Simulation summary

formula & symmetry & system & method & remark & result & measured \\
\hline
MnRuFeAl & F-43m & - & DFT-r2SCAN & not the ground state; doubtful & volume 13 Å^3/atom & - \\
Ti3PtS8 & R-3m & +3% biaxial strain in the (0001) plane & rev-vdW-DF2 & - & theoretical band gap 0.2 eV & - \\
Ag₃Sn & P6₃/mmc, hexagonal & - & DFT-r2SCAN & - & unit cell dimension a 6.037 Å; length of lattice vector c 4.784 Å; density ρ 9.729 g/cc; mean NN distance 2.949 Å & a = 2.98 Å (hcp); Ag3Sn (Pmmn): density = 9.83 g/cm³ (aged filings) \\
TiPdGe & Pnma, orthorhombic & -1% biaxial strain in the (100) plane & DFT (LDA) & - & density of states N(E) averaged over approximately EF ± 0.4 eV 0.430 states/eV per atom; energy difference ΔE with respect to the unstrained lattice 2.917 meV/atom; average in-plane stress (tensile positive) -3.146 GPa & - \\
Ge₅Si₄C & Imm2, orthorhombic & +1% biaxial strain in the (001) plane & DFT-r2SCAN & - & distance from germanium to the furthest atom in its first coordination sphere 2.408 Å; relative change in the (001) interplanar spacing -0.726 % & - \\
GeSiO₃ & Pm3̄m, cubic & - & QSGW & - & onset energy of strong light absorption (abs. coeff. 10/μm) 4.172 eV; 589 nm reflectivity 17.15 %; index of refraction n for 589 nm light 2.414; extinction coefficient at 589 nm 0.000; index of refraction n for 193 nm light 3.186; extinction coefficient at 193 nm 1.637 & - \\
CoPt₂Ni₉ & P3̄m1, trigonal & -1% biaxial strain in the (0001) plane & DFT-HSE06 & - & density of states N(E) averaged over approximately EF ± 0.4 eV 0.297 states/eV per atom; degree of spin polarisation around EF -37.37 %; maximum local spin moment 2.083 Bohr magnetons & - \\
L10 AuCu & - & - & rev-vdW-DF2 & - & volume 15 Å^3/atom & volume = 14.39 Å³/atom (diffraction) \\
YNi2Mg3 & P6/mmm & - & HSE03 & - & volume 19 Å^3/atom & - \\
Ir₅Ru₇ & P3m1, trigonal & - & SevenNet-0 (machine-learned potential) & - & B0 307 GPa & - \\
TiCu₂Al & Fm3̄m, cubic & +2.4% biaxial strain in the (111) plane, other dimensions held & DFT-HSE06 & - & density of states N(E) averaged over approximately EF ± 0.2 eV 0.327 states/eV per atom; mean Fermi velocity ⟨vF⟩ 6.810 10⁵ m/s & - \\
Pt4GeSi & P4/mmm & - & MS-B86bl & - & density of states N(E) averaged over approximately EF ± 0.2 eV 0.265 states/eV per atom & - \\